First-principles data

strontium orthoborate [R-3c] | an estimate of Eu²⁺'s light (r²SCAN+U ΔSCF and a learned potential's force constants) | estimated Eu²⁺ Stokes shift: 0.51 eV | estimated Eu(II) PL linewidth at T = 300 K: 285 meV